Rb3DyNb2O8 in P-3m1 | r2SCAN | formation enthalpy: -2.84 eV atom⁻¹
rhombohedral ZnInSbSe in R3m, #160, temperature: 300, mass of: Sb, mass: 74.9 | Boltzmann equation in r²SCAN+rVV10, with Sb's mass set to 74.9 | average frequency-normalised phonon broadening at 300 K from Boltzmann transport in r2SCAN with a modified mass for one element: 3.86 % | wave-like tunneling fraction of the lattice thermal conductivity at 300 K from the Boltzmann transport equation in r2SCAN with the mass of one element altered: 2.45 % | relative weight of four-phonon processes in the scattering of heat-conducting phonons at 300 K after changing the mass of one atomic species (r2SCAN Boltzmann transport): 23.8 % | phonon mean free path at 50% cumulative lattice thermal conductivity at 300 K (BTE, r2SCAN, one element's mass changed): 37.1 nm
monoclinic Ag2Al2Te3Se in C2, #5, start: HSE06 | G0W0 from HSE06 (with r²SCAN's spin-orbit coupling added) | lowest direct QP gap from one-shot GW on HSE06 with spin-orbit interaction included: 2.36 eV | Eg^dir − Eg (HSE06+G0W0, with SOC): 0.00 eV
orthorhombic NbO2I in Pnma, #62 | r²SCAN+D4 | mass per unit volume: 5.34 g/cm3 | decomposition energy (negative if stable): -18 meV/atom
La5Zn2O2 in Ima2 | r²SCAN+rVV10 | V/N: 26.0 A^3/atom
monoclinic NiCrO4·H2O(0 1 1) slab in C2/c, #15 | r²SCAN+U | surface energy: 0.49 J/m2
orthorhombic MgZr2O5 in Cmcm, #63, temperature: 300 | HSE06 | HSE06 BTE lattice thermal conductivity κL in the best-conducting direction at 300 K: 10.16 W/m-K | average isotopically pure lattice thermal conductivity at 300 K (BTE, HSE06): 9.47 W/m-K | 4-phonon scattering normalised by total scattering for heat-transporting modes at 300 K (phonon Boltzmann equation, HSE06 hybrid DFT): 7.9 % | phonon mean free path at 50% cumulative lattice thermal conductivity at 300 K (BTE, HSE06): 73.5 nm | κph(300 K) along a from HSE06 Boltzmann transport calculations: 10.16 W/m-K | b-axis lattice thermal conductivity at 300 K (HSE06, phonon BTE): 8.00 W/m-K
monoclinic YCr2AsO8 in Cm, #8 | r²SCAN+U | maximum local moment m_max: 0.76 μB | μ_0M_s: 0.00 T | lowest energy among non-FM spin configurations, referenced to FM: -1 meV per magnetic atom
NiAs-type ScTe | r2SCAN | formation enthalpy: -1.34 eV atom⁻¹
triclinic CuRu2V3O12 in P-1, #2 | r²SCAN+U | mass per unit volume: 4.31 g/cm3 | decomposition energy (negative if stable): 73 meV/atom | electronic DOS g(EF): 0.15 per eV per atom
TiV2C3 in P-3m1, spin-orbit: if heavy | phonons alone in r²SCAN, at 300 K | ρph(300 K): 49.03 μΩ-cm | electron MFP at 300 K (r²SCAN, incl. SOC correction if any): 2.9 nm
orthorhombic BaSrDy4O8(0 2 3) slab in Pmc2_1, #26 | r2SCAN | surface energy: 1.18 J/m2
tetragonal NaGd4S5(0 0 1) slab in I4/m, #87 | r2SCAN | surface energy: 0.64 J/m2
ScZr2In in P4/mmm | r²SCAN+rVV10 | formation enthalpy: -0.30 eV atom⁻¹
orthorhombic SrPtSn(2 0 1) slab in Pnma, #62 | r2SCAN | surface energy: 0.87 J/m2
monoclinic SrP2 in P2_1/c, #14 | AMSET (on HSE06's bands) | photodiode electron mobility μn: 47.9 cm²/(V s) | μh (photodiode): 19.4 cm²/(V s)
GeSiTe3 in P21/c | r²SCAN+D4 | formation enthalpy: -0.03 eV atom⁻¹
Zr6Cu7Zn16 in Fm-3m | r2SCAN | width of the hyperbolic energy window: 0.00 eV | chroma: 7 | perceptual lightness L*: 80 | CIE a*: -3 | b* color value (+ yellow, − blue): 7 | lowest principal plasma energy: 2.46 eV
cubic Cs2NaHoCl6 in Fm-3m, #225 | HSE06 (remark: 4f levels left out) | computed Eg: 6.65 eV
TlSc4N3 in P63/mmc, (10-10) surface | r2SCAN | workfunction: 3.04 eV
orthorhombic ScPt2In2 in Pmmn, #59 | r2SCAN | net spin moment: 0.00 μB/atom
YbBr2 in Pnnm | r2SCAN | formation enthalpy: -2.18 eV atom⁻¹
monoclinic SiSeS in P2_1/c, #14 | r²SCAN+rVV10 | BTE-calculated LTC along the a axis at 300 K using r2SCAN: 1.26 W/m-K | lattice thermal conductivity along the b axis at 300 K (BTE, r2SCAN): 2.96 W/m-K | lattice thermal conductivity along the c axis at 300 K (BTE, r2SCAN): 5.96 W/m-K | mean free path above which phonons carry half of the heat at 300 K (Boltzmann transport, r²SCAN): 20.9 nm | directionally averaged lattice thermal conductivity κl at 300 K for a monoisotopic composition (Peierls–Boltzmann equation, r2SCAN): 3.36 W/m-K | Γ_4ph/Γ_total of heat-carrying phonons at 300 K (r2SCAN, BTE): 14.0 %
orthorhombic SrZnSb2(4 1 0) slab in Pnma, #62 | r2SCAN | surface energy: 0.40 J/m2
Cu2ZnSiS4 in Pmn21 | HSE06 | V/N: 18.3 A^3/atom; vs experimental value: volume = 18.26 Å³/atom (296 K, diffraction)
rhombohedral Sr6MgSn(BO3)6 in R-3, #148 | HSE06 | computed Eg: 6.04 eV
orthorhombic CdAl4As4Se in Imm2, #44, temperature: 300 | r2SCAN | lattice thermal conductivity along the c axis at 300 K (BTE, r2SCAN): 12.79 W/m-K
tetragonal Pd5InAl2(1 0 1) slab in I4/mmm, #139 | r2SCAN | workfunction: 4.50 eV
tetragonal MgPd4 in I4/m, #87 | r2SCAN | V/N: 15.1 A^3/atom
orthorhombic CsAgZrTe3 in Cmc2_1, #36 | r²SCAN+rVV10 | net spin moment: 0.00 μB/atom
triclinic Cr6O11(0 1 -1) slab in P-1, #2 | r2SCAN | surface energy: 1.45 J/m2
orthorhombic K2TiO3 in Cmcm, #63 | r²SCAN's bands fitted to HSE06's (with spin-orbit coupling) | energy gap Eg of the band structure used, at the HSE06+SOC level: 5.18 eV